WO3 (space group P-3c1) by r²SCAN -> rigidity modulus 39 GPa, Young's modulus 107 GPa
AuBiTe(0001) slab (space group P3m1, #156) by r²SCAN+D4 -> surface energy per unit area 0.54 J/m²
hexagonal Y$_{2}$O$_{3}$ (space group P$\bar{3}$m1, #164), no spin by r²SCAN -> atomic volume 13.5 A^3/atom; vs experimental value: Y2O3 (Ia-3): volume 14.87 Å³/atom (diffraction)
Sn$_{2}$KI$_{4}$Br (space group Cmcm, #63) by r²SCAN -> atomic volume 46.3 A^3/atom
AlSc$_{3}$O$_{6}$(2$\bar{1}$$\bar{1}$3) slab (space group R3, #146) by r²SCAN -> surface energy per unit area 1.66 J/m²
Sc$_{2}$S$_{3}$ (space group Cm, #8) by r²SCAN+rVV10 -> formation energy from the elements -2.17 eV/atom; vs experimental value: Sc2S3 (Fddd): formation enthalpy -1171.5 kJ/mol (298 K)
Cu$_{4}$Pt$_{10}$Ta (space group I4/m, #87) by r²SCAN -> formation energy from the elements -0.31 eV/atom
La$_{3}$CAs(103) slab (space group Pnma, #62) by r²SCAN -> electron work function 2.80 eV